Computed values

Sr₂TiHfO₆ in No. 87 by SevenNet-l3i5 (machine-learned potential) (remark: without LO-TO splitting) -> top zone-centre optical mode 797 cm⁻¹
BaCaZr₂O₆ in No. 6 by SevenNet-l3i5 (machine-learned potential) (remark: without LO-TO splitting) -> top zone-centre optical mode 767 cm⁻¹
Cs₃LaBr₆ in No. 225 by SevenNet-l3i5 (machine-learned potential) (remark: without LO-TO splitting) -> top zone-centre optical mode 163 cm⁻¹
V2HfCN2 in P3m1 by PET-OMAD-S (machine-learned potential) (remark: without LO-TO splitting) -> top zone-centre optical mode 681 cm⁻¹
LiGa₂ in No. 225 by DFT (PBE) (remark: without LO-TO splitting) -> top zone-centre optical mode 395 cm⁻¹
rhombohedral barium metatitanate in No. 160, (101̄0) biaxial strain, ε = +1.6% by DFT (PBE) (remark: without LO-TO splitting) -> top zone-centre optical mode 570 cm⁻¹ [measured: unstrained BaTiO3 (R3m): highest zone-centre phonon = 522 cm⁻¹ (single crystal, Raman scattering)]
AlYO₃ in No. 156 by DFT-LDA (remark: without LO-TO splitting) -> top zone-centre optical mode 737 cm⁻¹
HfZrS₄, freestanding sheet, uniaxially strained by +2.4% along a shortest lattice vector by DFT (PBE) (remark: without LO-TO splitting) -> top zone-centre optical mode 318 cm⁻¹
Ni₃Ag₃Sn₂ in No. 6 by MACE-MPA-0 (machine-learned potential) (remark: without LO-TO splitting) -> top zone-centre optical mode 206 cm⁻¹
HfMoCP in No. 156 by PET-OMAD-S (machine-learned potential) (remark: without LO-TO splitting) -> top zone-centre optical mode 603 cm⁻¹
t-tellurium, (0001) biaxial strain, ε = -2% by DFT (r2SCAN) (remark: without LO-TO splitting) -> top zone-centre optical mode 140 cm⁻¹ [measured: unstrained Te (P3221): highest zone-centre phonon = 141 cm⁻¹ (Raman at room temperature)]
Hg₄Se₃S in No. 215, same cell size and shape as Cd₄Se₃S by DFT (PBEsol) (remark: without LO-TO splitting) -> top zone-centre optical mode 254 cm⁻¹
CaSnZr₂O₆ in No. 123 by SevenNet-l3i5 (machine-learned potential) (remark: without LO-TO splitting) -> top zone-centre optical mode 759 cm⁻¹
CuAl in No. 187, uniaxial strain ∥ [0001]: -2.25% by rVV10 (remark: without LO-TO splitting) -> top zone-centre optical mode 325 cm⁻¹
molybdenum(IV) selenide, freestanding sheet by GFN1-xTB (tight binding) (remark: without LO-TO splitting) -> top zone-centre optical mode 302 cm⁻¹
MgHgZnO₃ in No. 156 by SevenNet-l3i5 (machine-learned potential) (remark: without LO-TO splitting) -> top zone-centre optical mode 487 cm⁻¹
Mg₆S₃Te₂Se in No. 157 by PET-OMAD-S (machine-learned potential) (remark: without LO-TO splitting) -> top zone-centre optical mode 335 cm⁻¹
Co₂Pd in No. 164, (0001) biaxial strain, ε = -3% by DFT (PBEsol) (remark: without LO-TO splitting) -> top zone-centre optical mode 298 cm⁻¹
Ge3C in P3m1 by DFT (PBEsol) (remark: without LO-TO splitting) -> top zone-centre optical mode 610 cm⁻¹
anatase (titanium(IV) oxide), [110] axis strained by +2%, remaining dimensions unchanged by DFT (PBEsol) (remark: without LO-TO splitting) -> top zone-centre optical mode 599 cm⁻¹ [measured: unstrained TiO2 (anatase, I41/amd): highest zone-centre phonon = 639 cm⁻¹ (powder, Raman)]
AlCo in No. 221, same cell size and shape as SiCo by MACE-MPA-0 (machine-learned potential) (remark: without LO-TO splitting) -> top zone-centre optical mode 389 cm⁻¹
silicon(IV) oxide in No. 227, uniaxial strain ∥ [111]: +1.2% by non-SCC DFTB (tight binding) (remark: without LO-TO splitting) -> top zone-centre optical mode 1269 cm⁻¹ [measured: unstrained SiO2 (P42/mnm): highest zone-centre phonon = 966.2 cm⁻¹ (Raman)]
HfTiS₄ in No. 164 by PBE+D3(BJ) (remark: without LO-TO splitting) -> top zone-centre optical mode 358 cm⁻¹
SnZr₃Ge₄ in No. 156 by PET-MAD-S 1.6 (machine-learned potential) (remark: without LO-TO splitting) -> top zone-centre optical mode 267 cm⁻¹
InGaPSb in No. 160, (0001) plane strained biaxially by +1.5%, remaining dimensions unchanged by DFT (PBEsol) (remark: without LO-TO splitting) -> top zone-centre optical mode 322 cm⁻¹
2H-metallic silver by DFT (r2SCAN) (remark: without LO-TO splitting) -> top zone-centre optical mode 161 cm⁻¹
MgAg₂In in No. 225, same cell size and shape as MgAg₂Cd by DFT (PBE) (remark: without LO-TO splitting) -> top zone-centre optical mode 197 cm⁻¹
GaAlN₂ in No. 156 by DFT (r2SCAN) (remark: without LO-TO splitting) -> top zone-centre optical mode 720 cm⁻¹
B1 lead monoselenide by DFT (PBEsol) (remark: without LO-TO splitting) -> top zone-centre optical mode 50 cm⁻¹ [measured: zone-centre TO phonon = 44 cm⁻¹ (300 K)]
Al₆N₅Sb in No. 8 by PET-OMat-S (machine-learned potential) (remark: without LO-TO splitting) -> top zone-centre optical mode 723 cm⁻¹
CaMg3O8 in R-3 by SevenNet-l3i5 (machine-learned potential) (remark: without LO-TO splitting) -> top zone-centre optical mode 946 cm⁻¹
Rb₂NiTe₂ in No. 71, uniaxial strain ∥ [010]: +1% by DFT (PBE) (remark: without LO-TO splitting) -> top zone-centre optical mode 228 cm⁻¹